{"compound": "FePS₃", "space_group": "No. 12", "system": "biaxially strained by +2.4% in the (001) plane", "experiment": "unstrained FePS3 (monoclinic layered, C2/m): ordered moment 4.52 μB (single crystal, for Fe, 2 K, single-crystal neutron diffraction)", "method": "rev-vdW-DF2", "remark": "not the ground state", "largest local magnetic moment (spin contribution) [Bohr magnetons]": 3.154, "strain-induced change in total energy [meV atom⁻¹]": 9.679, "half-trace of the in-plane stress tensor (compression negative) [GPa]": 3.454}
{"compound": "yttrium barium niobium oxide YBa₂NbO₆", "space_group": "No. 123", "experiment": "YBa2NbO6 (Fm-3m): highest zone-centre phonon 806 cm⁻¹ (powder, Raman)", "method": "GGA-PBEsol", "remark": "without LO-TO splitting", "highest optical phonon frequency at Γ [1/cm]": 756}
{"compound": "manganese cobalt germanide Mn₃Co₃Ge₂", "space_group": "No. 38", "method": "vdW-DF-cx", "theoretical band gap [eV]": 0.0}
{"compound": "ordered Ba₀.₂₅Sr₀.₇₅Pb", "space_group": "No. 8", "system": "biaxially strained by -1% in the (001) plane", "method": "GGA-PBE", "longest Pb–X distance (X = first-shell neighbor) [angstrom]": 3.873, "out-of-plane strain normal to (001) [%]": 0.561}
{"compound": "MoSeTe", "system": "sheet", "method": "HSE06@PBE", "E_vac − E_CBM [eV]": 3.5}
{"compound": "CaS", "space_group": "Fm-3m", "system": "on the lattice of CaSe", "experiment": "unstrained CaS (Fm-3m): smallest direct gap 5.3 eV", "method": "GW (G0W0 from PBE)", "theoretical minimum direct band gap [eV]": 4.958}
{"compound": "TiS2", "space_group": "P-3m1", "experiment": "volume 18.96 Å³/atom (diffraction)", "method": "PBE+D3(BJ)", "cell volume per atom [Å3/atom]": 18}
{"compound": "TiWO5", "space_group": "Cc", "method": "PBE+U", "harmonic mean of the directional hole effective masses [m₀]": 3.334}
{"compound": "ordered W₀.₅Mo₀.₅S₂", "system": "sheet, +2% equibiaxial in-plane strain", "method": "GGA-PBEsol", "lowest Γ-point phonon frequency excluding acoustic modes (imaginary reported as negative) [1/cm]": 138.3}
{"compound": "PbSnHfRuO6", "space_group": "F-43m", "method": "GGA-PBE", "remark": "doubtful: the average over energy may be far from the value at the Fermi level itself, and can even change the other way", "spin polarization near the Fermi level [%]": -84.41}
{"compound": "W-Mo compound W₅Mo", "space_group": "No. 65", "method": "GGA-PBE", "longest Mo–X distance (X = first-shell neighbor) [angstrom]": 2.760}
{"compound": "CuAu-I ordered InGaAs2", "space_group": "P-4m2", "system": "+1.6% biaxial strain in the (001) plane, other dimensions held", "method": "GGA-PBEsol", "lowest Γ-point phonon frequency excluding acoustic modes (imaginary reported as negative) [1/cm]": 61.68}
{"compound": "bismuth selenide Bi₂Se₃", "system": "sheet", "method": "GGA-PBE", "ionization energy [eV]": 6.0}
{"compound": "Mn-Fe-Co compound MnFe₂Co₂", "space_group": "No. 69", "system": "biaxially strained by -3% in the (001) plane", "method": "r²SCAN", "theoretical band gap [eV]": 0.0}
{"compound": "α-PbO2-type SnO2", "space_group": "Pbcn", "experiment": "SnO2 (P42/mnm): electron mass 0.3 m_e (density-of-states)", "method": "r2SCAN+rVV10", "CBM effective mass [m₀]": 0.21}
{"compound": "B2 RuSc", "space_group": "No. 221", "experiment": "Young's modulus 155 GPa (B2)", "method": "CHGNet 0.3.0 (machine-learned potential)", "Hill-averaged shear modulus G_H [GPa]": 22.16, "polycrystalline Young's modulus (Hill) [GPa]": 63.77, "elastic stiffness coefficient c11 [GPa]": 213.0, "elastic stiffness coefficient c12 [GPa]": 155.3, "elastic stiffness coefficient c44 [GPa]": 18.54, "polycrystalline Poisson's ratio ν (Hill average)": 0.439}